1. SbO2F in P4/mmm: r²SCAN atomic volume 15 Å^3/atom
2. TiTaNb2N4 in No. 123, pressure: 3 GPa: PET-OMat-S (machine-learned potential) atomic volume 11 Å^3/atom
3. CdZnSeTe in R3m, +1.5% uniaxial strain along [1-100]: r²SCAN atomic volume 29 Å^3/atom
4. GaSBr in No. 59: PBE+D3(BJ) atomic volume 23 Å^3/atom
5. Mn2Fe4CdPb in No. 166: GGA-PBE atomic volume 14 Å^3/atom
6. TlCu2TaS4 in Ama2, -1.2% biaxial strain in the (001) plane: CHGNet 0.3.0 (machine-learned potential) atomic volume 24 Å^3/atom [measured: unstrained TlCu2TaS4 (Ama2): volume = 23.07 Å³/atom (diffraction)]
7. ordered Ge0.5Si0.5O2 in No. 4, biaxial ε_∥ = -0.75%, (001) plane: PET-MAD-S 1.6 (machine-learned potential) atomic volume 14 Å^3/atom
8. TaWS4 in No. 8, +2.4% axial strain in the [100] direction: PBE+D3(BJ) atomic volume 18 Å^3/atom
9. ordered Ge1.5Si1.5N4 in No. 5, biaxial ε_∥ = -0.8%, (001) plane: SevenNet-0 (machine-learned potential) atomic volume 11 Å^3/atom
10. AlGaHfMoO8 in Cm, -1.2% biaxial strain in the (010) plane: PET-MAD-S 1.6 (machine-learned potential) atomic volume 12 Å^3/atom
11. TaMoC2 in P-3m1: GGA-PBEsol atomic volume 11 Å^3/atom
12. MgCo3Ni3Sn6 in Cmm2, -0.8% biaxial strain in the (001) plane: GGA-PBEsol atomic volume 16 Å^3/atom
13. alpha-NaOH in No. 63, input structure: Cmcm, No. 63: SevenNet-l3i5+D3(BJ) (machine-learned potential) atomic volume 10 Å^3/atom [measured: NaOH (P21/m): volume = 10.98 Å³/atom (diffraction)]
14. Zr3Ni5Si8 in No. 25, pressure: 2 GPa: PET-OMat-S (machine-learned potential) atomic volume 14 Å^3/atom
15. ordered W0.75Mo0.25S1.5Se0.5 in No. 156, +3% axial strain in the [11-20] direction: GFN1-xTB (tight binding) atomic volume 18 Å^3/atom
16. ordered AlP0.5Sb0.5 in No. 160, biaxial ε_∥ = -0.5%, (0001) plane: LDA atomic volume 24 Å^3/atom
17. ordered WS1.5Se0.5 in No. 156, pressure: 1.5 GPa: PET-OMat-S+D3(BJ) (machine-learned potential) atomic volume 18 Å^3/atom
18. ScInAlN3 in Imm2, +2.4% uniaxial strain along [001]: SevenNet-l3i5+D3(BJ) (machine-learned potential) atomic volume 11 Å^3/atom
19. FeCoNi2 in Pmm2, -2% biaxial strain in the (001) plane: GGA-PBEsol atomic volume 10 Å^3/atom
20. ordered In0.5Ga0.5P0.5As0.5 in No. 25: PET-OMat-S (machine-learned potential) atomic volume 25 Å^3/atom
21. ordered CdS0.5Se0.5 in No. 156: LDA atomic volume 26 Å^3/atom
22. cubic Ag2O in Pn-3m, at 2 GPa: LDA atomic volume 16 Å^3/atom [measured: Ag2O (Pn-3m) at ambient pressure: volume = 17.98 Å³/atom (diffraction)]
23. Mg4CePtAg2 in No. 166, -1.5% axial strain in the [11-20] direction: GGA-PBEsol atomic volume 20 Å^3/atom
24. Sc4YN5 in No. 12: GGA-PBE atomic volume 12 Å^3/atom